First-principles data

Task: estimate the PET-OMat-S (machine-learned potential) result for intermetallic Y<sub>3</sub>Cu<sub>4</sub>Al<sub>2</sub> (No. 12).
Answer: B<sub>0</sub> 78 GPa

Q: What does DFT-LDA give for cubic GeSe (at 2 GPa)?
A: The B<sub>0</sub> is 77 GPa.
In experiments on GeSe (Pnma) at ambient pressure, the bulk modulus is 37.9 GPa.

Task: estimate the rVV10 result for La<sub>2</sub>Sb<sub>2</sub>Te<sub>3</sub> (No. 166).
Answer: B<sub>0</sub> 30 GPa

Task: estimate the r2SCAN meta-GGA result for LaIrH6 (R-3m).
Answer: B<sub>0</sub> 74 GPa

Task: estimate the MACE-MPA-0 (machine-learned potential) result for trigonal Hg6SSeTe4 (P3m1, trigonal).
Answer: B<sub>0</sub> 36 GPa

Q: What does r2SCAN meta-GGA give for intermetallic MnRh<sub>2</sub>Cd<sub>4</sub> (No. 123)?
A: The B<sub>0</sub> is 104 GPa.

Task: estimate the GGA-PBEsol result for intermetallic PtCo<sub>3</sub>Ni (No. 160).
Answer: B<sub>0</sub> 241 GPa

Q: What does GGA-PBEsol give for scandium iridium palladium silicide (Sc<sub>2</sub>Ir<sub>3</sub>PdSi<sub>4</sub>) (No. 115)?
A: The B<sub>0</sub> is 187 GPa.

Q: What does PET-OMat-S (machine-learned potential) give for palladium nickel boride (Pd<sub>2</sub>Ni<sub>3</sub>B<sub>2</sub>) (No. 12)?
A: The B<sub>0</sub> is 204 GPa.

Task: estimate the MACE-MPA-0+D3(BJ) (machine-learned potential) result for calcium bismuth zirconium oxide (CaBi<sub>2</sub>ZrO<sub>6</sub>) (No. 146).
Answer: B<sub>0</sub> 96 GPa

Q: What does MACE-MPA-0 (machine-learned potential) give for intermetallic ScPt<sub>2</sub>Zn (No. 123)?
A: The B<sub>0</sub> is 150 GPa.

Task: estimate the PET-OMat-S+D3(BJ) (machine-learned potential) result for Mg2SbP3 (Cmc21).
Answer: B<sub>0</sub> 58 GPa

Task: estimate the GGA-PBEsol result for titanium tin oxide (TiSn<sub>2</sub>O<sub>6</sub>) (No. 162) (on the lattice of ZrSn2O6).
Answer: B<sub>0</sub> 140 GPa

Q: What does SevenNet-0 (machine-learned potential) give for lead tungsten oxide (PbWO<sub>4</sub>) (No. 141)?
A: The B<sub>0</sub> is 66 GPa.
Experiment gives PbWO4 (I41/a) a bulk modulus of 66 GPa (powder, equation of state fitted to measured pressure-volume data).

Task: estimate the PET-OMAD-S (machine-learned potential) result for platinum zinc aluminum silicide (Pt<sub>2</sub>Zn<sub>4</sub>AlSi) (No. 187).
Answer: B<sub>0</sub> 133 GPa

Task: estimate the GGA-PBEsol result for indium tin arsenide (In<sub>2</sub>SnAs) (No. 194).
Answer: B<sub>0</sub> 54 GPa

Task: estimate the SevenNet-l3i5 (machine-learned potential) result for In5GeS4 (I4/m).
Answer: B<sub>0</sub> 43 GPa

Q: What does DFT-LDA give for ZrS2 (R-3m)?
A: The B<sub>0</sub> is 40 GPa.
Experimentally, ZrS2 (P-3m1) has a bulk modulus of 32.7 GPa (powder, synchrotron XRD without pressure medium).

Task: estimate the SevenNet-l3i5 (machine-learned potential) result for cadmium cobalt oxide (CdCoO<sub>2</sub>) (No. 129) (remark: not the ground state).
Answer: B<sub>0</sub> 147 GPa

Task: estimate the MACE-MPA-0 (machine-learned potential) result for nickel gallium sulfide (Ni<sub>2</sub>GaS<sub>4</sub>) (No. 227).
Answer: B<sub>0</sub> 88 GPa

Task: estimate the GGA-PBEsol result for intermetallic CoMn<sub>7</sub> (No. 225) (remark: not the ground state; doubtful).
Answer: B<sub>0</sub> 310 GPa

Task: estimate the GGA-PBEsol result for W<sub>2</sub>La<sub>8</sub>Te<sub>4</sub>SeS (No. 12).
Answer: B<sub>0</sub> 58 GPa

Q: What does PET-OMat-S (machine-learned potential) give for intermetallic RuRh<sub>4</sub>Ni<sub>5</sub> (No. 156)?
A: The B<sub>0</sub> is 221 GPa.

Q: What does r2SCAN meta-GGA give for intermetallic ZrMo<sub>2</sub> (No. 227) (on the lattice of ZrCo2)?
A: The B<sub>0</sub> is 548 GPa.
In the lab, unstrained ZrMo2 (C15 Laves, Fd-3m) shows a bulk modulus of 200.4 GPa (polycrystal, sample with 5% Mo, corrected for porosity, ultrasonic pulse-echo).

Q: What does MACE-MPA-0 (machine-learned potential) give for calcium lutetium platinum phosphide (Ca<sub>2</sub>LuPt<sub>7</sub>P<sub>3</sub>) (No. 119)?
A: The B<sub>0</sub> is 135 GPa.

Task: estimate the PBEsol+D3(BJ) result for C<sub>6</sub>H<sub>12</sub>N<sub>2</sub>Te<sub>4</sub> (No. 2).
Answer: B<sub>0</sub> 22 GPa

Task: estimate the SevenNet-l3i5+D3(BJ) (machine-learned potential) result for manganese platinum oxide (MnPtO<sub>4</sub>) (No. 12).
Answer: B<sub>0</sub> 62 GPa

Task: estimate the GGA-PBEsol result for ZrCaN<sub>2</sub>O<sub>8</sub> (No. 147).
Answer: B<sub>0</sub> 59 GPa

Task: estimate the PET-OMat-S (machine-learned potential) result for intermetallic VFeGa (No. 107).
Answer: B<sub>0</sub> 153 GPa

Task: estimate the SevenNet-0 (machine-learned potential) result for MgB<sub>2</sub>SiN<sub>4</sub> (No. 121).
Answer: B<sub>0</sub> 274 GPa

Task: estimate the SevenNet-0 (machine-learned potential) result for Ta2Ru4NiPt (P4/mmm).
Answer: B<sub>0</sub> 266 GPa

Q: What does PET-OMAD-S (machine-learned potential) give for ZrVCN (No. 160)?
A: The B<sub>0</sub> is 253 GPa.